Sr₂TaNO₃ [Cmcm]; DFT (r2SCAN); computed largest gap near EF: 1.392 eV; computed ε(lowest unoccupied) − ε(highest occupied): 1.392 eV
InAlPAs [P-4m2], neutral Al antisite on the As site, calculated in a cell of 32 atoms; hybrid DFT (HSE06) (remark: doubtful); computed largest gap near EF: 0.555 eV
Ge₂As₂Te₅ [P-3m1]; DFT (LDA); computed largest gap near EF: 0.285 eV; computed ε(lowest unoccupied) − ε(highest occupied): 0.285 eV
CuInW2O8 [P2], N substituting for O (site 3 of 4), 1 in 16; DFT (r2SCAN) (remark: doubtful); computed largest gap near EF: 0.963 eV
LaAuS₂ [Pc], Te incorporated on the S sublattice (next to 2 Au), 1 of 16 replaced; DD-r2SCANH; computed largest gap near EF: 2.920 eV; computed ε(lowest unoccupied) − ε(highest occupied): 2.920 eV
Na₂LiTaS₄ [P-42m]; SCAN; computed largest gap near EF: 3.487 eV; computed ε(lowest unoccupied) − ε(highest occupied): 3.487 eV
hexagonal LiO [P63/mmc]; DD-RSH-CAM; computed largest gap near EF: 7.090 eV; computed ε(lowest unoccupied) − ε(highest occupied): 7.090 eV [measured: optical gap 3.0 eV (powder, 295 K, UV/Vis diffuse reflectance)]
NaZr2TiF11 [C2/m]; hybrid DFT (HSE06); computed largest gap near EF: 6.654 eV; computed ε(lowest unoccupied) − ε(highest occupied): 1.441 eV; largest atomic spin magnetic moment: 1.671 μB
Cd₇Se₃Te₄ [P1], Sb incorporated on the Se sublattice (site 2 of 3), 1 of 6 replaced; DFT (r2SCAN); computed largest gap near EF: 0.853 eV; computed ε(lowest unoccupied) − ε(highest occupied): 0.000 eV
BeAs₂ [P2₁/c]; hybrid DFT (HSE06); computed largest gap near EF: 1.421 eV; computed ε(lowest unoccupied) − ε(highest occupied): 1.421 eV
Bi₆MoO₁₂ [R-3], Ge incorporated on the Bi sublattice, 1 of 18 replaced; DD-r2SCANH; computed largest gap near EF: 2.200 eV; computed ε(lowest unoccupied) − ε(highest occupied): 2.200 eV; total magnetization of the cell: 1 μB; largest atomic spin magnetic moment: 0.513 μB
WO₃ (tungsten trioxide) [P-42₁m], Bi incorporated on the W sublattice, with 25% bismuth; BLYP; computed largest gap near EF: 0.516 eV; computed ε(lowest unoccupied) − ε(highest occupied): 0.000 eV [measured: WO3 (P21/c): band gap 2.8 eV (n-type)]
ScAl₄N₅ [Cm], neutral vacancy on the Al sublattice (site 1 of 4), calculated in a cell of 50 atoms; hybrid DFT (HSE06) (remark: doubtful); computed largest gap near EF: 1.529 eV [measured: Sc0.20Al0.80N (wurtzite, P63mc): band gap 5.4 eV (film, optical absorption)]
MgCu2SiSTe3 [Cm], Sb substituting for Te (site 1 of 2), 1 in 12; hybrid DFT (HSE06); computed largest gap near EF: 1.464 eV; computed ε(lowest unoccupied) − ε(highest occupied): 0.000 eV
KAsSeO₆ [P312], neutral Se self-interstitial, calculated in a cell of 27 atoms; hybrid DFT (HSE06); computed largest gap near EF: 2.922 eV; computed ε(lowest unoccupied) − ε(highest occupied): 2.922 eV
GaAl7P3As5 [Pm], Cd substituting for Al (site 6 of 7), 1 in 14; hybrid DFT (HSE06); computed largest gap near EF: 1.650 eV; computed ε(lowest unoccupied) − ε(highest occupied): 0.000 eV
delafossite LaCuO2 [R-3m], Cr substituting for Cu, 1 in 8; mBEEF; computed largest gap near EF: 1.510 eV; computed ε(lowest unoccupied) − ε(highest occupied): 1.510 eV
cubic antiperovskite Ca₃SiO; HISS; computed largest gap near EF: 0.683 eV; computed ε(lowest unoccupied) − ε(highest occupied): 0.683 eV [measured: Ca3SiO (Pnma): band gap 0.87 eV (powder, diffuse reflectance)]
ZnAl₂Te₄ (zinc aluminum telluride) [P-42m], Ga incorporated on the Zn sublattice, 1 of 4 replaced; PBEsol+D3; computed largest gap near EF: 0.955 eV; computed ε(lowest unoccupied) − ε(highest occupied): 0.000 eV
Ag₂S₃ [Fdd2]; B1WC; computed largest gap near EF: 1.925 eV; computed ε(lowest unoccupied) − ε(highest occupied): 1.925 eV
Ti₃Ni₄As₄ [I-42m]; OFR2; computed largest gap near EF: 0.853 eV; computed ε(lowest unoccupied) − ε(highest occupied): 0.853 eV
CuAu-ordered copper indium sulfide [P-4m2], Pb incorporated on the In sublattice, 1 of 8 replaced; DFT (PBEsol); computed largest gap near EF: 0.464 eV; computed ε(lowest unoccupied) − ε(highest occupied): 0.000 eV [measured: undoped CuInS2 (chalcopyrite, I-42d): band gap 1.53 eV]
Cd5Zn2Se7 [R3m]; r2SCAN+rVV10; computed largest gap near EF: 1.024 eV; computed ε(lowest unoccupied) − ε(highest occupied): 1.024 eV
SrSnF₆ [Fm-3m], Pb incorporated on the Sn sublattice, 1 of 4 replaced; hybrid DFT (HSE06); computed largest gap near EF: 6.338 eV; computed ε(lowest unoccupied) − ε(highest occupied): 6.338 eV
ScZn₃GaO₆ [R3m], neutral vacancy on the O sublattice (site 1 of 6), calculated in a cell of 33 atoms; DFT (PBEsol); computed largest gap near EF: 1.939 eV; computed ε(lowest unoccupied) − ε(highest occupied): 1.939 eV
LaCoH₆ [R-3m], Ba incorporated on the La sublattice, 1 of 4 replaced; DD-r2SCANH; computed largest gap near EF: 1.742 eV; computed ε(lowest unoccupied) − ε(highest occupied): 0.000 eV; total magnetization of the cell: 1 μB; largest atomic spin magnetic moment: 0.387 μB
MgCd₄S₂Se₃ [Cm]; hybrid DFT (HSE06); computed largest gap near EF: 1.806 eV; computed ε(lowest unoccupied) − ε(highest occupied): 1.806 eV
SiSe2 [P21/c], Rh substituting for Si (site 2 of 2), 1 in 8; HSE06+D3(BJ); computed largest gap near EF: 0.609 eV; computed ε(lowest unoccupied) − ε(highest occupied): 0.000 eV [measured: undoped SiSe2 (phase not stated): band gap 2.4 eV]
BaGa₂O₄ (barium gallate) [Cc], Sn incorporated on the Ga sublattice (site 1 of 2), 1 of 8 replaced; optB88-vdW; computed largest gap near EF: 1.593 eV; computed ε(lowest unoccupied) − ε(highest occupied): 0.057 eV
wurtzite gallium nitride [P6₃mc], Au incorporated on the Ga sublattice, with 12.5% gold; hybrid DFT (HSE06); computed largest gap near EF: 1.231 eV; computed ε(lowest unoccupied) − ε(highest occupied): 0.000 eV [measured: undoped GaN (hexagonal, P63mc): band gap 3.4 eV]
CsCuZnSe₂ [Cmme], S incorporated on the Se sublattice, with 12.5% sulfur; r2SCAN+rVV10 (remark: doubtful: the cells may differ in a second way, such as a distortion that only some of them made, so their differences needn't come from the stated change); computed largest gap near EF: 2.230 eV; computed ε(lowest unoccupied) − ε(highest occupied): 2.230 eV
HfO2 [Pbcn], F substituting for O, 1 in 16; DFT (r2SCAN); computed largest gap near EF: 5.084 eV; computed ε(lowest unoccupied) − ε(highest occupied): 0.000 eV [measured: undoped HfO2 (amorphous): band gap 5.7 eV (electron energy loss spectroscopy)]